[DFT (r2SCAN)] ErTlSeTe [R3m]: N(E) within ~0.2 eV of EF = 0.199 states/eV per atom, average vF = 0.975 10⁵ m/s, near-EF spin polarization = -67.14 %, highest spin magnetic moment among all atomic sites = 2.922 μ_B
[DFT-PBE] zinc(II) oxide, (101̄0) thin film, ca. 11 Å thick, outermost zinc exchanged for cadmium: average nearest-neighbor distance ⟨dNN⟩ = 1.997 Å, thickness excluding van der Waals radii = 9.770 Å, distance from a substituent to the closest unsubstituted atom of the slab = 2.097 Å
[DFT-PBE] hexagonal-diamond Ge [P63/mmc], (11-20) surface, 10.0 Å film, hydrogen-capped: ionization potential (IP) = 4.41 eV
[HSE06@PBE] magnesium dichloride [P4₂/mnm, no. 136], with -1% equibiaxial strain applied parallel to (001): computed maximum gap around the Fermi energy = 5.983 eV, computed highest occupied to lowest unoccupied eigenvalue gap = 5.983 eV [expt.: unstrained MgCl2 (R-3m): band gap = 7.5 eV (estimated from Cl K X-ray emission and absorption spectra)]
[rev-vdW-DF2] SnGeSe2 [Pmc21]: lattice parameter a = 4.030 Å, unit-cell parameter b = 4.447 Å, unit-cell parameter c = 11.30 Å, crystal density = 5.729 g cm⁻³, average nearest-neighbor distance ⟨dNN⟩ = 2.637 Å, mean interlayer spacing ⟨d⟩ = 5.649 Å
[WC] rock-salt zirconium mononitride(110) surface [Fm3̄m, no. 225], 8.0 Å thick layer: N(E) within ~0.2 eV of EF = 0.512 states/eV per atom
[DFT (r2SCAN)] ScInAl₂O₆ [P3̄m1, no. 164], chlorine substituting for oxygen (site 2 of 3), 1 in every 24 substituted: lattice parameter a = 3.256 Å, unit-cell parameter c = 12.07 Å, d_avg (doped site to nearest atom) = 2.234 Å, relative change in volume per atom = 4.186 %
[MACE-MPA-0 (machine-learned potential)] ZrSiO4 [Pmc21]: average volume per atom = 17.9 Å³ per atom [expt.: ZrSiO4 (I41/amd): volume = 10.88 Å³/atom (diffraction)]
[rev-vdW-DF2] ScGeBi₃Te₇ [P3m1, no. 156], neutral vacant tellurium site (site 7 of 7), supercell of 36 atoms (remark: doubtful): total magnetization of the cell = 0.449 μ_B, highest spin magnetic moment among all atomic sites = 0.067 μ_B
[DFT (LDA)] YCI, nitrogen substituting for carbon in a sheet, doped with 25% nitrogen: N(E) within ~0.4 eV of EF = 0.180 states/eV per atom
[DFT-PBEsol] ordered Hg₀.₂₅Mg₀.₁₂₅Zn₀.₆₂₅S₀.₅Te₀.₅ [P1, no. 1]: crystal density = 5.678 g cm⁻³, average nearest-neighbor distance ⟨dNN⟩ = 2.451 Å, lattice parameter a = 7.219 Å, unit-cell parameter b = 8.277 Å, unit-cell parameter c = 8.317 Å, average distance d_avg from Zn to the 4 nearest atoms = 2.499 Å
[DFT-PBE] cubic Laves phase HfFe₂, neutral iron-on-hafnium antisite, supercell of 24 atoms: N(E) within ~0.4 eV of EF = 0.835 states/eV per atom, near-EF spin polarization = -9.72 %, total magnetization of the cell = 30.02 μ_B, highest spin magnetic moment among all atomic sites = 2.847 μ_B
[DFT (LDA)] alpha-cristobalite silicon dioxide(001) surface [P4₁2₁2, no. 92], 12.4 Å thick layer: ionization potential (IP) = 8.36 eV [expt.: SiO2 (amorphous): ionisation energy = 9.4 eV]
[PET-OMAD-S (machine-learned potential)] Ti₂W₃(100) surface [C2/m, no. 12], 6.4 Å thick layer: surface formation energy = 3.36 J/m²
[DFT-PBEsol] La₃Au₄Sn₄ [Immm, no. 71]: N(E) within ~0.4 eV of EF = 0.320 states/eV per atom
[revTPSS] Ba₂CaPbNb₄O₁₂ [I4/mmm, no. 139] (remark: doubtful: it includes the strain energy of another functional's geometry): BaCaNb₂O₆–BaPbNb₂O₆ mixing energy (P4/mmm endmembers as reference) = 0.521 meV/atom
[vdW-DF-C09] Mn₂PdNi(110) surface [P4/mmm, no. 123], 8.1 Å thick layer (remark: doubtful: it includes the strain energy of another functional's geometry): surface formation energy = 2.27 J/m²
[DFT-PBE] GeMg₂Se₃(112̄0) surface [P3̄m1, no. 164], 5.9 Å thick layer: electron work function = 4.38 eV
[DFT-PBEsol] Hf₂TiVO₈ [Cm, no. 8]: E_f = -3.15 eV atom⁻¹
[DFT-PBE] ordered In₀.₈Ga₀.₂Sb [R3m, no. 160]: lattice parameter a = 4.636 Å, unit-cell parameter c = 56.78 Å
[PET-OMAD-S (machine-learned potential)] TaGeC₂ [P6₃mc, no. 186]: E_f = 0.36 eV atom⁻¹
[SevenNet-l3i5 (machine-learned potential)] MgTaNbO₆ [P4₂nm, no. 102], neutral vacant oxygen site (site 2 of 3), 36-atom supercell, elemental reference states: defect formation enthalpy ΔHf = 5.09 eV
[DFT-PBE] ZrGeSi₂N₄O₂ [P1, no. 1]: computed energy band gap = 3.38 eV
[vdW-DF-cx] CsSb2S4 [P-1], neutral Sb vacancy (site 2 of 2), 28-atom cell: total magnetization of the cell = 0.995 μ_B, highest spin magnetic moment among all atomic sites = 0.198 μ_B